At the r²SCAN level, B2Al4N3As3 [No. 156] shows a heat of formation of -0.34 eV/atom.

When ScNbO4 (monoclinic wolframite-type, P2/c) is measured, the band gap is 4.8 eV (powder, UV-vis diffuse reflectance). According to r²SCAN, ScNbO4 [No. 12] has a calculated lowest direct band-gap energy E_dir of 4.208 eV.

At the r²SCAN+rVV10 level, Ti4CuAgAl6 [C2/m] shows a mean atomic volume of 15.5 Å³ per atom.

At the r²SCAN level, Sn2AsS [R-3m] shows a ρ × λ parallel to the c axis of 13.77 10⁻¹⁶ Ω m².

According to LDA, Nb2WMo [No. 123] has a mean atomic volume of 16.0 Å³ per atom.

At the HSE06 level, CsRbTe2 [No. 26] (-2% equibiaxial strain in (001)) shows an a-axis lattice constant of 4.891 Å, a lattice parameter b of 6.080 Å, a length of lattice vector c of 11.62 Å, a D_calc of 4.551 g/cm3, a mean distance to the closest neighbouring atom of 3.266 Å and a min. Rb–1NN distance of 3.695 Å.

At the r²SCAN+rVV10 level, Sc3Pd2Ni [No. 123] shows a mean atomic volume of 16.9 Å³ per atom.

At the EAM (force field) level, Pd5Pb [No. 155] shows a mean atomic volume of 17.0 Å³ per atom.

At the HSE06 level, Ni2CuZn4 [No. 139] (remark: without LO-TO splitting) shows a highest optical phonon frequency at Γ of 260 1/cm.

According to r²SCAN, Ba4Mg4Cu3Ag [No. 107] has a D(E) averaged from about 0.4 eV below to about 0.4 eV above E_F of 0.706 states/eV per atom, a highest zone-center phonon frequency of the computed cell of 244.1 1/cm and a ΔH_mix relative to BaMgCu (P4/nmm) and BaMgAg (P4/nmm) of 3.709 meV/atom.

At the r²SCAN level, Be4ZrTi [No. 71] (-1% equibiaxial strain in (001)) shows a minimum optical phonon frequency ω_min at the Γ point (imaginary modes negative) of 90.86 1/cm.

According to LDA+U, Zn3TaVO8 [No. 36] (remark: doubtful) has a conduction-band effective mass of 4.38 m0.

According to SCAN+rVV10, BaMgTe2 [No. 123] (remark: doubtful: the cell and its end members may not have kept one structure) has a ΔH_mix relative to BaTe (Fm-3m) and MgTe (Fm-3m) of 263.6 meV/atom.

At the MACE-MPA-0 (machine-learned potential) level, PbCdSn2Se4 [P2/m] shows a heat of formation of -0.47 eV/atom.

At the PBEsol level, La6Sb2Bi3As [C2] shows a mean atomic volume of 33.5 Å³ per atom.

Measurements on Si (Fd-3m) find a shear modulus of 68.9 GPa, a Young's modulus of 163 GPa (single crystal, listed for {111} crack plane), a Poisson's ratio of 0.223 (isotropic average of measured elastic constants) and a longitudinal speed of sound of 8.43 km/s (approximate). Measurements on Si (diamond, Fd-3m) find a Knoop hardness of 1150 kgf/mm², or 11.28 GPa (300 K). At the r²SCAN level, open-framework Si (Si24) [No. 63] shows a Hill shear modulus of 52.77 GPa, a Hill-averaged Young's modulus of 131.1 GPa, a Poisson's ratio (Hill) of 0.242, an empirically estimated Vickers hardness of 7.969 GPa and a polycrystalline P-wave velocity of 8.489 km/s.

At the PET-OMAD-S (machine-learned potential) level, B4PBiSb2 [No. 160] shows a minimum optical phonon frequency ω_min at the Γ point (imaginary modes negative) of 50.96 1/cm.

At the WC level, TaAuAl [No. 189] shows a D(E) averaged from about 0.2 eV below to about 0.2 eV above E_F of 0.667 states/eV per atom.

At the DD-r²SCANH level, Rb2HfBr6 [No. 225] shows a calculated lowest direct band-gap energy E_dir of 5.851 eV.

According to PET-OMAD-S (machine-learned potential), ZrNbC [No. 160] has an elastic stiffness constant C11 of 261.1 GPa, an elastic stiffness constant C12 of 103.0 GPa, an elastic stiffness constant C13 of 96.87 GPa, an elastic stiffness constant C33 of 243.3 GPa and an elastic stiffness constant C44 of 6.94 GPa.

According to PBEsol, MoMn2Al [No. 225] has a heat of formation of -0.20 eV/atom.

As measured, AlSb (F-43m) has a thermal conductivity of 0.56 W/(cm K). According to PET-OMat-S (machine-learned potential), AlSb has an average κ_L at 300 K of 36.62 W/(m·K) and an isotopically pure lattice thermal conductivity κ_pure at 300 K, averaged over x, y and z of 37.58 W/(m·K).

At the vdW-DF-cx level, Cd2BeS2Te [No. 156] shows a mean atomic volume of 24.2 Å³ per atom.

At the PBEsol level, Ba2ReH7 [No. 8] (+0.8% equibiaxial strain in (001)) shows an E_strain of 0.417 meV/atom and an average in-plane stress (tensile positive) of 0.599 GPa.